Volume, by material and method

### Li2SrNb2O7 (Cmcm)
| source | value | notes |
|---|---|---|
| DFT (PBE) | 12.03 Å³/atom | calculated |
| DFT (r2SCAN) | 11.73 Å³/atom | calculated |
| DFT (PBEsol) | 11.64 Å³/atom | calculated |
| hybrid DFT (HSE06) | 11.67 Å³/atom | calculated |
| PET-OMat-S (machine-learned potential) | 12.24 Å³/atom | calculated |
| lab | 11.74 Å³/atom | diffraction |

### CuCdCl4·4H2O (P-1)
| source | value | notes |
|---|---|---|
| r²SCAN+rVV10 | 12.26 Å³/atom | calculated |
| r²SCAN+U+rVV10 | 12.24 Å³/atom | calculated |
| lab | 12.84 Å³/atom | 299 K, diffraction |

### Li2U3O7(PO4)2 (I41/amd)
| source | value | notes |
|---|---|---|
| DFT (r2SCAN) | 14.65 Å³/atom | calculated |
| lab | 14.39 Å³/atom | diffraction |

### ThSi (Pnma)
| source | value | notes |
|---|---|---|
| PBE0 | 24.2 Å³/atom | calculated |
| DFT (PBE) | 24.28 Å³/atom | calculated |
| BEEF-vdW | 24.26 Å³/atom | calculated |
| PET-OMat (a learned potential that was trained on PBE), at its own relaxed structure and not DFT's | 24.32 Å³/atom | calculated |
| hybrid DFT (HSE06) | 24.15 Å³/atom | calculated |
| lab | 24.08 Å³/atom | diffraction |